formula; symmetry; case; observed; functional; remark; result
ZrCrNi2B2; P-62m; -; -; DFT (PBE); -; magnetic moment per atom 0.20 Bohr magnetons per atom
Ga4Te2SeS; P3m1; -; -; PET-OMAD-S+D3(BJ) (machine-learned potential); -; lowest zone-center optical phonon frequency (negative if imaginary) 23.41 cm^-1
Ni2GeSi; Pmn2_1; -1.2% strain applied along the [100] axis; -; RPBE; -; near-Fermi-level density of states (DOS, window half-width ≈ 0.2 eV) 0.321 states/eV per atom
CaSrSn2O6; P4/mmm; -; -; PET-OMAD-S (machine-learned potential); -; V/N 13.2 Å3/atom
Zr2RuN3; P-3m1; -; -; WC; -; near-Fermi-level density of states (DOS, window half-width ≈ 0.2 eV) 0.334 states/eV per atom
Ba2MnNiO6; P4/mmm; -; -; SCAN; -; magnetic moment per atom 0.52 Bohr magnetons per atom
InGaSnO5; P2/m; -4.5% isotropic strain within the (001) plane; -; PET-MAD-S 1.6 (machine-learned potential); -; V/N 12.2 Å3/atom
Sr2ZrSnO6; P4/mmm; under an applied pressure of 8 GPa; -; DFT-LDA; -; compression modulus 209 GPa
AgAl; Cmmm; under an applied pressure of 10 GPa; AgAl (R-3m) at ambient pressure: volume 17.18 Å³/atom (diffraction); PET-OMAD-S (machine-learned potential); -; V/N 15.1 Å3/atom
Ga4As3P; P-43m; -; -; DFT (PBEsol); -; V/N 22.0 Å3/atom
CdPbO2; P4mm; -; -; r²SCAN+rVV10; -; V/N 17.1 Å3/atom
CuAl2Se4; Fd-3m; -; -; WC; doubtful; near-Fermi-level density of states (DOS, window half-width ≈ 0.4 eV) 0.475 states/eV per atom
Al3GaAs4; R3m; -; -; PET-MAD-S 1.6 (machine-learned potential); -; formation energy per atom -0.57 eV per atom
MoS2; -; sheet, -0.8% biaxial strain in its plane; -; HSE06 hybrid DFT; -; VBM depth below vacuum 6.33 eV
VTaNb2N4; P3m1; -; -; DFT (PBEsol); -; formation energy per atom -1.34 eV per atom
W4SeTe7; Pm; -3% biaxial strain in the (001) plane; -; PBE+D3(BJ); -; average in-plane stress (tensile positive) -5.607 GPa
In2Ga2P3Sb; Pm; on the lattice of In2Ga2As3Sb; -; DFT (PBE); doubtful; near-Fermi-level density of states (DOS, window half-width ≈ 0.2 eV) 0.013 states/eV per atom
HgZn2S3; P3m1; -1% isotropic strain within the (0001) plane; -; r2SCAN meta-GGA; -; V/N 21.3 Å3/atom
HfTiZr2O8; Immm; -; -; B3LYP; -; theoretical electronic band gap 4.34 eV
cubic Cs3Sb; -; -1.2% strain applied along the [110] axis; -; GLLB-SC; doubtful; hole eff. mass (directional harmonic avg.) 0.999 m_e
NbN; P6_3/mmc; same cell size and shape as HfN; -; PET-MAD-S 1.6 (machine-learned potential); without LO-TO splitting; ω_max(Γ) 658 cm^-1
FeCoB; Amm2; -3% uniaxial strain along [100]; -; DFT (PBE); -; "near-Fermi-level density of states (DOS, window half-width ≈ 0.4 eV) 0.880 states/eV per atom; near-E_F spin polarization -34.69 %; maximum local spin moment 2.021 Bohr magnetons; energy relative to the unstrained structure 7.645 meV atom⁻¹; tension-positive uniaxial stress -9.812 GPa"
Na2AuAgZn2; P-6m2; -; -; SevenNet-l3i5 (machine-learned potential); doubtful: it relaxed to a cell whose proportions differ from the given one's by over 8%; formation energy per atom -0.13 eV per atom
YSc4Al2N7; I4mm; -; -; DFT (PBE); -; "a-axis length 3.197 Å; length of lattice vector c 31.17 Å; mass per unit volume 4.386 g/cm^3; average nearest-neighbor distance 2.110 Å; minimum distance from N to its nearest neighbors 2.009 Å; largest N–ligand distance in the first coordination shell 2.465 Å"